Calculated properties

| formula | symmetry | case | measured | method | remark | result |
|---|---|---|---|---|---|---|
| RbYS<sub>2</sub> | No. 166 | - | RbYS2 (R-3m): band gap = 4.04 eV (doped, band edge in photoluminescence excitation) | mBJ | - | calculated electronic band gap 3.35 eV |
| Ta2TiC3 | Immm | - | - | PBEsol | - | K<sub>0</sub> 319 GPa |
| In2GaAs2Sb | I-4m2 | - | - | PBEsol | - | ΔE<sub>f</sub> -0.15 eV/atom |
| TaCu<sub>2</sub>Ga | No. 225 | - | - | PBEsol | without LO-TO splitting | maximum zone-center phonon frequency (no LO-TO splitting) 190 cm^-1 |
| antifluorite sodium telluride | - | - | - | LDA | - | arithmetic mean of the Voigt and Reuss shear moduli 12.77 GPa; VRH-averaged elastic modulus E 32.47 GPa; c<sub>11</sub> 38.56 GPa; c<sub>12</sub> 16.15 GPa; c<sub>44</sub> 13.94 GPa; highest Γ-point phonon frequency of the simulation cell 215.9 cm^-1 |
| ordered Hf<sub>0.5</sub>Zr<sub>0.5</sub>C | No. 141 | - | - | PBEsol | - | phonon contribution to the basal-plane electrical resistivity at 300 K 15.40 μΩ·cm; phonon-limited electrical resistivity ρ<sub>c</sub> at 300 K 15.15 μΩ·cm; electron-phonon coupling strength λ 0.172; 300 K electron mean free path 23.20 nm |
| V<sub>2</sub>MoB<sub>6</sub> | No. 166 | - | - | PBE | doubtful: the cell and its end members may not have kept one structure | E<sub>mix</sub> (ref. VB<sub>2</sub> and MoB<sub>2</sub>, both P6/mmm) 3.707 meV atom⁻¹ |
| AuCuGe<sub>2</sub> | No. 164 | using the AuCuSn<sub>2</sub> cell parameters | - | RPBE | - | electronic DOS in a window of about ±0.2 eV centered on the Fermi energy 0.395 states/eV per atom; Fermi velocity averaged over the Fermi surface 9.597 10⁵ m/s |
| layered LiRhO2 | R-3m | - | - | PBEsol | doubtful | hole effective mass (harmonic mean over directions) 3.168 m₀ |
| LaScO<sub>3</sub> (lanthanum scandate) | No. 187 | using the LaLuO<sub>3</sub> cell parameters | - | PBEsol | - | c<sub>33</sub> 283.9 GPa; c<sub>44</sub> 3.60 GPa; ν (Hill average) 0.378 |
| Ag (silver) | - | - | volume = 17.05 Å³/atom (293 K, diffraction) | PBE | - | mean atomic volume 17.6 Å³ per atom |
| wurtzite boron phosphide | - | [0001] axis strained uniaxially by +2% | unstrained BP (F-43m): shear modulus = 136 GPa, Young's modulus = 324 GPa | PBEsol | - | arithmetic mean of the Voigt and Reuss shear moduli 160.1 GPa; VRH-averaged elastic modulus E 359.1 GPa; c<sub>11</sub> 404.8 GPa; c<sub>12</sub> 58.91 GPa; c<sub>13</sub> 19.10 GPa |